Simulation summary

At the r²SCAN level, TiSb2 [I4/mcm] shows an E_f of -0.4 eV/atom.
At the r²SCAN level, SnNa4Ge2S6 [C2] shows an E_f of -1.0 eV/atom.
At the r2SCAN+rVV10 level, CsTlTe3 [Imm2] shows an E_f of -0.5 eV/atom.
At the r2SCAN+rVV10 level, AlAgK2As2 [Ibam] shows an E_f of -0.6 eV/atom.
According to r²SCAN, Hg4Mg7 [Ibam] has an E_f of -0.2 eV/atom.
At the r²SCAN level, Zr2MgN3 [I4/mmm] shows an E_f of -1.7 eV/atom.
At the GGA-PBEsol level, PtTlBi [F-43m] shows an E_f of -0.1 eV/atom.
According to GGA-PBE, CuNiSc2 [Fm-3m] has an E_f of -0.4 eV/atom.
According to DFT-LDA, Fe2LaGe2 [I4/mmm] has an E_f of -0.5 eV/atom.
According to r²SCAN, SnAc3 [Pm-3m] has an E_f of -0.4 eV/atom.
According to HSE, BaGa2O4 [Cm] has an E_f of -2.2 eV/atom.
According to r2SCAN+rVV10, CrPTe3 [C2/m] has an E_f of -0.2 eV/atom.
According to r2SCAN+rVV10, CsSH [I4/m] has an E_f of -1.0 eV/atom. Measurements on CsSH (Pm-3m) find a formation enthalpy of -263.2 kJ/mol.
According to r²SCAN, Tc2NbGe [Cmcm] has an E_f of -0.3 eV/atom.
At the r2SCAN+D4 level, Ag2SO4 [Ccce] shows an E_f of -0.9 eV/atom. Measurements on Ag2SO4 (Fddd) find a formation enthalpy of -716 kJ/mol (298.15 K, evaluated thermochemical table).
At the r²SCAN level, CuDyPbS3 [Pnma] shows an E_f of -1.3 eV/atom.